First-principles data

compound & space group & case & lab value & functional & calculated widest DOS gap near the Fermi level E_F [eV] & calculated energy separation between the highest filled and lowest empty states [eV] \\
\hline
tetragonal MgCaF4 & P4/mmm & Ag atom occupying a Ca lattice site (Ag_Ca), substitution level 1/4 & - & r2SCAN & 5.294 & 0.000 \\
orthorhombic ordered Mg0.5Zn0.5O & Amm2 & neutral vacant O site (Va_O) (site 1 of 6), 24-site supercell & Mg0.5Zn0.5O (alloy): band gap = 4.5 eV (film, metastable solid solution) & HSE06@PBE & 2.384 & 2.384 \\
trigonal In2Zn3S6 & P3m1 & - & optical gap = 2.74 eV (extrapolated as for an indirect gap, at room temperature, by diffuse reflectance, on a powder) & HSE06 & 0.825 & 0.825 \\
trigonal ordered Mg0.375Zn0.625O & P3m1 & - & - & HSE06@PBE & 3.110 & 3.110 \\